Calculated properties

[OFR2] SrMg6Al2 [P4/mmm]: mean atomic volume = 23.8 A^3/atom
[r²SCAN+D3(BJ)] MgY4Zn2Al [No. 166]: mean atomic volume = 23.7 A^3/atom
[TM] La2YTl3S3TeSe2 [No. 1]: mean atomic volume = 29.9 A^3/atom
[r²SCAN+D3(BJ)] Sr2H3Br [P-3m1]: mean atomic volume = 17.7 A^3/atom
[revTPSS] ZrTa2Ti3 [P4/mmm]: mean atomic volume = 18.1 A^3/atom
[DFT-LDA] Mg2HgZnTe2Se2 [No. 25]: mean atomic volume = 27.9 A^3/atom
[DFT (PBEsol)] HgZn4SSe4 [R3m], +0.5% biaxial strain in the (10-10) plane: mean atomic volume = 23.0 A^3/atom
[r²SCAN+SOC] Ga4NSb3 [No. 25]: mean atomic volume = 23.5 A^3/atom
[HSE06 hybrid DFT] Mn5HgS2Te4 [No. 156] (remark: not the ground state): mean atomic volume = 29.7 A^3/atom
[SevenNet-l3i5 (machine-learned potential)] TiTaIr2 [No. 6] (remark: doubtful): mean atomic volume = 15.8 A^3/atom
[GFN1-xTB (tight binding)] GeSi5 [No. 119], -1.6% uniaxial strain along [001]: mean atomic volume = 22.2 A^3/atom
[r2SCAN meta-GGA] HgBi2F8 [No. 12]: mean atomic volume = 15.5 A^3/atom
[AM05] InAl7N5AsP2 [No. 6]: mean atomic volume = 14.4 A^3/atom
[HSE06 hybrid DFT] HgInPSe [No. 160]: mean atomic volume = 27.3 A^3/atom
[r2SCAN meta-GGA] ZnIn2SnO6 [No. 146], +1.2% uniaxial strain along [0001]: mean atomic volume = 12.1 A^3/atom
[PET-OMAD-S (machine-learned potential)] MgCdZn2O4 [No. 38]: mean atomic volume = 13.4 A^3/atom
[r2SCAN meta-GGA] gamma-TiCu [P4/nmm]: mean atomic volume = 14.1 A^3/atom [expt.: volume 14.22 Å³/atom (diffraction)]
[DFT (PBEsol)] Sr2Ag2AsPO8 [Amm2]: mean atomic volume = 14.4 A^3/atom
[PET-OMat-S (machine-learned potential)] HfPdCuGa2 [No. 119]: mean atomic volume = 16.3 A^3/atom
[DFT (PBEsol)] Sr2RhAg [No. 123]: mean atomic volume = 25.1 A^3/atom
[HSE06+D3] YHBrI [No. 186], at 2 GPa: mean atomic volume = 22.8 A^3/atom
[r²SCAN+rVV10] MnVCo6Ga4 [No. 12] (remark: doubtful): mean atomic volume = 11.6 A^3/atom
[DFT-LDA] Pb4GeSn3 [Cmm2], +2.4% uniaxial strain along [001]: mean atomic volume = 35.7 A^3/atom
[GFN1-xTB (tight binding)] In3PAs2 [I4/mmm]: mean atomic volume = 19.5 A^3/atom